Computed values

PBE0 run on Mg1 O3 Zn2 (P3m1, No. 156), Li dopant on a Mg site (Li(Mg)) (site 1 of 2), substitution level 1/6 finished: computed widest gap in the density of states around EF = 3.086 eV, computed HOMO-LUMO gap = 0.000 eV; vs lab value: Mg1 O3 Zn2 (alloy, P63mc): band gap = 3.99 eV (film, optical transmission)
GGA-PBEsol run on Al1 Ga1 O3 (P2_1, No. 4), N dopant on an O site (N(O)) (next to 1 Al and 2 Ga), with 8.33% nitrogen finished: cell length a = 5.678 Å, lattice parameter b = 5.059 Å, lattice parameter c = 5.664 Å, ⟨dNN⟩ (dopant site, 3-fold coordination) = 1.885 Å, relative variation of the volume per atom = 1.746 %
HSE run on Al5 As2 P3 (R3m, No. 160), (11-20) surface, film thickness 4.0 Å finished: EA = 3.48 eV
GGA-PBE run on C1 N1 Nb1 W1 (Pmm2, No. 25), neutral vacancy on the N sublattice (V(N)), 32-site supercell finished: average outward movement of the atoms coordinating the defect site = 0.008 Å, largest displacement of a host atom = 0.029 Å